r²SCAN run on NaCuC2 [P4/mmm], at 300 K finished: lattice component of thermal conductivity (κl) = 17 W/(m·K), κL (isotopically pure) = 17 W/(m·K), lattice thermal conductivity κL for 100 nm grains = 13 W/(m·K), lattice thermal diffusivity = 8.8 mm²/s, heat-capacity-weighted anharmonic linewidth-to-frequency ratio in percent = 2.7
r²SCAN run on Ba2CaB6O12 [R-3c], at 300 K finished: phonon thermal conductivity along the a axis = 2.7 W/(m·K), lattice contribution to the b-axis thermal conductivity = 2.7 W/(m·K), LTC along the c-axis = 1.9 W/(m·K)
r2SCAN+rVV10 run on Li2Sn(OH)6·2H2O [P21/c], at 300 K finished: lattice component of thermal conductivity (κl) = 6.7 W/(m·K), κL (isotopically pure) = 6.8 W/(m·K), lattice thermal diffusivity = 2.6 mm²/s, heat-capacity-weighted anharmonic linewidth-to-frequency ratio in percent = 1.9
r2SCAN+U run on Fe₂(HPO₃)₃ [P6₃/m, No. 176], at 300 K finished: phonon thermal conductivity along the a axis = 1.8 W/(m·K), lattice contribution to the b-axis thermal conductivity = 1.8 W/(m·K), LTC along the c-axis = 8.3 W/(m·K)
r²SCAN run on CuSeO₄ [P1̄, No. 2], at 300 K finished: lattice component of thermal conductivity (κl) = 3.9 W/(m·K), κL (isotopically pure) = 3.9 W/(m·K), lattice thermal conductivity κL for 100 nm grains = 3.1 W/(m·K), lattice thermal diffusivity = 1.8 mm²/s, heat-capacity-weighted anharmonic linewidth-to-frequency ratio in percent = 2.5
r2SCAN+U run on manganese vanadium oxide MnV₄O₁₂ [C2, No. 5], at 300 K finished: phonon thermal conductivity along the a axis = 1.4 W/(m·K), lattice contribution to the b-axis thermal conductivity = 1.4 W/(m·K), LTC along the c-axis = 1.8 W/(m·K)
r²SCAN run on NiC₂N₄H₂ [Pnnm, No. 58], at 300 K finished: lattice component of thermal conductivity (κl) = 8.8 W/(m·K), κL (isotopically pure) = 8.9 W/(m·K), lattice thermal conductivity κL for 100 nm grains = 6.6 W/(m·K), lattice thermal diffusivity = 3.8 mm²/s, heat-capacity-weighted anharmonic linewidth-to-frequency ratio in percent = 1.8
r²SCAN run on KBaPO₄ [Pnma, No. 62], at 300 K finished: lattice component of thermal conductivity (κl) = 1.3 W/(m·K), κL (isotopically pure) = 1.3 W/(m·K), heat-capacity-weighted anharmonic linewidth-to-frequency ratio in percent = 2.9
r²SCAN run on cobalt zirconium chloride CoZr₆Cl₁₅ [Im3̄m, No. 229], at 300 K finished: lattice component of thermal conductivity (κl) = 1.7 W/(m·K), lattice thermal conductivity κL for 100 nm grains = 1.1 W/(m·K), lattice thermal diffusivity = 1.1 mm²/s
r²SCAN run on Na₂Zn(PO₄)(OH) [P2₁/c, No. 14], at 300 K finished: phonon thermal conductivity along the a axis = 1.8 W/(m·K), lattice contribution to the b-axis thermal conductivity = 1.6 W/(m·K), LTC along the c-axis = 1.5 W/(m·K)
r²SCAN run on Cs₃(B₁₂H₁₂)Cl [R3̄m, No. 166], at 300 K finished: lattice component of thermal conductivity (κl) = 0.50 W/(m·K), κL (isotopically pure) = 0.50 W/(m·K), lattice thermal conductivity κL for 100 nm grains = 0.43 W/(m·K), lattice thermal diffusivity = 0.37 mm²/s
r²SCAN run on strontium gallium niobium oxide Sr₂GaNbO₆ [I4/m, No. 87], at 300 K finished: phonon thermal conductivity along the a axis = 3.1 W/(m·K), lattice contribution to the b-axis thermal conductivity = 3.1 W/(m·K), LTC along the c-axis = 3.9 W/(m·K)
r2SCAN+U run on CoP₂O₆ [C2/c, No. 15], at 300 K finished: phonon thermal conductivity along the a axis = 1.9 W/(m·K), lattice contribution to the b-axis thermal conductivity = 2.5 W/(m·K), LTC along the c-axis = 2.2 W/(m·K)
r²SCAN run on KZn₂(BO₃)Br₂ [R32, No. 155], at 300 K finished: phonon thermal conductivity along the a axis = 1.7 W/(m·K), lattice contribution to the b-axis thermal conductivity = 1.7 W/(m·K), LTC along the c-axis = 0.84 W/(m·K)
r²SCAN run on Yb3Ga5O12 [Ia-3d], at 600 K finished: lattice component of thermal conductivity (κl) = 3.6 W/(m·K), κL (isotopically pure) = 3.6 W/(m·K), lattice thermal conductivity κL for 100 nm grains = 2.5 W/(m·K), lattice thermal diffusivity = 1.1 mm²/s, heat-capacity-weighted anharmonic linewidth-to-frequency ratio in percent = 4.1
r²SCAN run on paralstonite BaCa(CO₃)₂, at 300 K finished: lattice component of thermal conductivity (κl) = 1.6 W/(m·K), lattice thermal diffusivity = 0.80 mm²/s, heat-capacity-weighted anharmonic linewidth-to-frequency ratio in percent = 3.4
r²SCAN run on barium lanthanum ruthenium oxide Ba₂LaRuO₆ [R3̄, No. 148], at 300 K finished: lattice component of thermal conductivity (κl) = 1.4 W/(m·K), κL (isotopically pure) = 1.4 W/(m·K), lattice thermal conductivity κL for 100 nm grains = 1.4 W/(m·K), lattice thermal diffusivity = 0.64 mm²/s, isochoric volumetric heat capacity = 2.22 MJ/(m³ K), heat-capacity-weighted anharmonic linewidth-to-frequency ratio in percent = 4.2
r²SCAN run on CsNp(PO₄)₂ [P3̄, No. 147], at 300 K finished: lattice component of thermal conductivity (κl) = 1.3 W/(m·K), κL (isotopically pure) = 1.3 W/(m·K), lattice thermal diffusivity = 0.79 mm²/s, heat-capacity-weighted anharmonic linewidth-to-frequency ratio in percent = 3.2
r²SCAN run on SrSeO4 [Cmcm], at 300 K finished: lattice component of thermal conductivity (κl) = 4.2 W/(m·K), κL (isotopically pure) = 4.3 W/(m·K), lattice thermal conductivity κL for 100 nm grains = 3.4 W/(m·K), lattice thermal diffusivity = 2.2 mm²/s, heat-capacity-weighted anharmonic linewidth-to-frequency ratio in percent = 2.2
r2SCAN+U run on FeH₂P₂O₇ [C2/c, No. 15], at 600 K finished: lattice component of thermal conductivity (κl) = 2.2 W/(m·K), κL (isotopically pure) = 2.2 W/(m·K), lattice thermal diffusivity = 0.71 mm²/s, heat-capacity-weighted anharmonic linewidth-to-frequency ratio in percent = 5.4
r2SCAN+U run on CaFeTi(PO₄)₃ [R3c, No. 161], at 300 K finished: lattice component of thermal conductivity (κl) = 2.1 W/(m·K), κL (isotopically pure) = 2.2 W/(m·K), lattice thermal conductivity κL for 100 nm grains = 1.9 W/(m·K), lattice thermal diffusivity = 1.0 mm²/s, heat-capacity-weighted anharmonic linewidth-to-frequency ratio in percent = 3.1
r²SCAN run on Ca₃Ga₂Ge₃O₁₂ garnet, at 600 K finished: lattice component of thermal conductivity (κl) = 4.1 W/(m·K), κL (isotopically pure) = 4.1 W/(m·K), lattice thermal conductivity κL for 100 nm grains = 3.2 W/(m·K), lattice thermal diffusivity = 1.2 mm²/s, isochoric volumetric heat capacity = 3.30 MJ/(m³ K), heat-capacity-weighted anharmonic linewidth-to-frequency ratio in percent = 3.1
r²SCAN run on KSn₄(PO₄)₃ [R3c, No. 161], at 300 K finished: phonon thermal conductivity along the a axis = 0.96 W/(m·K), lattice contribution to the b-axis thermal conductivity = 0.96 W/(m·K), LTC along the c-axis = 1.1 W/(m·K)
r²SCAN run on monoclinic BaCO₃, at 300 K finished: lattice component of thermal conductivity (κl) = 2.3 W/(m·K), κL (isotopically pure) = 2.4 W/(m·K), lattice thermal conductivity κL for 100 nm grains = 1.9 W/(m·K), lattice thermal diffusivity = 1.3 mm²/s, heat-capacity-weighted anharmonic linewidth-to-frequency ratio in percent = 3.2 [measured: BaCO3 (Pnma): thermal conductivity = 2.3 W/(m K) (polycrystal, 99% dense, 308 K, steady state)]
r²SCAN run on copper vanadium oxide CuV₂O₆ [C2/c, No. 15], at 300 K finished: lattice component of thermal conductivity (κl) = 3.1 W/(m·K), κL (isotopically pure) = 3.1 W/(m·K), lattice thermal conductivity κL for 100 nm grains = 2.7 W/(m·K), lattice thermal diffusivity = 1.3 mm²/s, heat-capacity-weighted anharmonic linewidth-to-frequency ratio in percent = 3.0
r²SCAN run on SrTi4(AsO4)6 [R-3], at 300 K finished: phonon thermal conductivity along the a axis = 1.4 W/(m·K), lattice contribution to the b-axis thermal conductivity = 1.4 W/(m·K), LTC along the c-axis = 1.5 W/(m·K)
r2SCAN+U run on gillespite II (BaFeSi₄O₁₀), at 300 K finished: phonon thermal conductivity along the a axis = 1.9 W/(m·K), lattice contribution to the b-axis thermal conductivity = 2.1 W/(m·K), LTC along the c-axis = 0.79 W/(m·K)
r²SCAN run on SrCu₂(BO₃)₂ [I4̄2m, No. 121], at 300 K finished: lattice component of thermal conductivity (κl) = 2.0 W/(m·K), lattice thermal conductivity κL for 100 nm grains = 1.9 W/(m·K), lattice thermal diffusivity = 0.88 mm²/s, heat-capacity-weighted anharmonic linewidth-to-frequency ratio in percent = 4.2